Simulation summary

Task: estimate the r2SCAN+SOC result for AlHf4N4 (I4/m) (under 8 GPa).
Answer: density of states within about 0.2 eV of the Fermi level 0.392 states/eV per atom

Q: What does DFT-LDA give for full-Heusler Co2FeAl (under uniaxial strain of +0.75% in the [111] direction)?
A: The density of states within about 0.2 eV of the Fermi level is 0.380 states/eV per atom, the mean Fermi velocity is 4.745 10⁵ m/s, the spin polarisation near the Fermi level is 21.18 % and the largest spin moment on one atom is 2.637 μB.
In experiments on CoFe0.5Al0.5 (Pm-3m), the ordered moment is 2.68 μB (film, 10 nm, for Fe, 300 K, XMCD sum rules).

Task: estimate the AM05 result for Co2NbSi2 (I4/mmm).
Answer: density of states within about 0.2 eV of the Fermi level 0.498 states/eV per atom

Q: What does r²SCAN give for Mg3Zr (P4/mmm)?
A: The density of states within about 0.2 eV of the Fermi level is 0.576 states/eV per atom, the mean Fermi velocity is 5.198 10⁵ m/s, the Drude plasma energy (mean over directions) is 4.614 eV, the Drude plasma energy (in the basal plane) is 5.253 eV, the resistivity times mean free path, ρλ (mean over directions) is 14.06 10⁻¹⁶ Ω m² and the resistivity times mean free path, ρλ (in the basal plane) is 11.00 10⁻¹⁶ Ω m².